Simulation summary

Within HSE06, K2NaAlF6 (Fm-3m, cubic) is found to have a calculated minimum direct energy gap of 9.419 eV.

ordered Mg0.5Cd0.5Se (P3m1, trigonal) (lattice parameters set to MgZnSe2 values) was studied in HSE06, where its calculated minimum direct energy gap equals 2.737 eV.

Within GW (G₀W₀@PBE), MgCdS2 (P-4m2) (+3% biaxial strain in the (001) plane, other dimensions held) is found to have a calculated minimum direct energy gap of 3.118 eV.

Cd2STe (P-4m2) was studied in PBE, where its calculated minimum direct energy gap equals 0.538 eV.

Within r2SCAN0, PbTiO3 (P4mm) is found to have a calculated minimum direct energy gap of 4.536 eV.

Within HSE06, ordered Si0.5Ge0.5 (P-6m2, hexagonal) ((10-10) in-plane biaxial strain of -3.6%) (remark: doubtful: the step to a band edge, which was taken from another method's bands, may not hold here) is found to have a calculated minimum direct energy gap of 0.615 eV.

Within HSE06@PBE, rock-salt LiCl (Fm-3m, cubic) (+3.6% biaxial strain parallel to (001), zero out-of-plane strain) is found to have a calculated minimum direct energy gap of 7.409 eV. As measured, unstrained LiCl (NaCl structure, Fm-3m) has a band gap of 9.4 eV.

NaInO2 (R-3m, rhombohedral) (-2.25% uniaxial strain parallel to [0001]) was studied in PBEsol, where its calculated minimum direct energy gap equals 2.176 eV. In the lab, unstrained NaInO2 (rhombohedral delafossite, R-3m) shows a band gap of 3.9 eV (powder, diffuse reflectance spectroscopy).

3C-SiC (F-43m, cubic) (under 10 GPa pressure) was studied in GFN1-xTB (tight binding), where its calculated minimum direct energy gap equals 3.884 eV. As measured, SiC (3C, F-43m) at ambient pressure has a smallest direct gap of 6.0 eV (298 K).

AlSb (-1.5% uniaxial strain parallel to [001]) was studied in GW (G₀W₀@PBE), where its calculated minimum direct energy gap equals 2.312 eV. Experimentally, unstrained AlSb (zincblende, F-43m) has a smallest direct gap of 2.22 eV.

Within PBE, InAl2As2Sb (I-4m2, tetragonal) (lattice parameters set to InAl2P2Sb values) is found to have a calculated minimum direct energy gap of 0.825 eV.

CaMg2As2 (P-3m1, trigonal) (under 1 GPa pressure) was studied in HSE06@PBE, where its calculated minimum direct energy gap equals 2.498 eV.

Within HSE06@PBE, Al2BAs3 (P3m1, trigonal) (+1.2% shear deformation between [1-100] and [0001]) is found to have a calculated minimum direct energy gap of 1.136 eV.

Within LDA (VWN), LuScInN3 (I4mm, tetragonal) is found to have a calculated minimum direct energy gap of 0.338 eV.

Within HSEsol, O3-NaScO2 (R-3m) is found to have a calculated minimum direct energy gap of 6.517 eV.

marcasite-type RuAs2 (Pnnm, orthorhombic) (-2.25% biaxial strain parallel to (100), zero out-of-plane strain) was studied in HSE06@PBE, where its calculated minimum direct energy gap equals 1.401 eV.

Within PBE0, Li2CN2 (I4/mmm) (at 6 GPa) is found to have a calculated minimum direct energy gap of 5.819 eV.

hexagonal La2O2S (P-3m1) (at 16 GPa) was studied in HSE06@PBE, where its calculated minimum direct energy gap equals 4.985 eV.

Within HSE06@PBE, KBiS2 (R-3m) is found to have a calculated minimum direct energy gap of 2.458 eV. As measured, KBiS2 (alloy, Fm-3m) has a band gap of 1.23 eV (diffuse reflectance).

Within GW (G₀W₀@LDA), GaP ((001) in-plane biaxial strain of -0.8%) is found to have a calculated minimum direct energy gap of 2.713 eV. As measured, unstrained GaP (zincblende, F-43m) has a smallest direct gap of 2.78 eV (300 K).

Within HSE06, ScYN2 (P4/nmm) (on the lattice of ScInN2) is found to have a calculated minimum direct energy gap of 0.857 eV.

ordered Mg0.5Zn0.5O (R-3m, rhombohedral) was studied in r2SCAN+D3(BJ), where its calculated minimum direct energy gap equals 3.798 eV. As measured, Mg0.5Zn0.5O (alloy, P63mc) has a band gap of 4.5 eV (film).

ordered Mg0.75Zn0.25O (I4/mmm, tetragonal) ((001) in-plane biaxial strain of +2.4%) was studied in PBE0@PBE, where its calculated minimum direct energy gap equals 5.791 eV.

InP (under 6 GPa pressure) was studied in GW (G₀W₀@PBE), where its calculated minimum direct energy gap equals 1.681 eV. Experimentally, InP (cubic, F-43m) at ambient pressure has a band gap of 1.34 eV (293 K).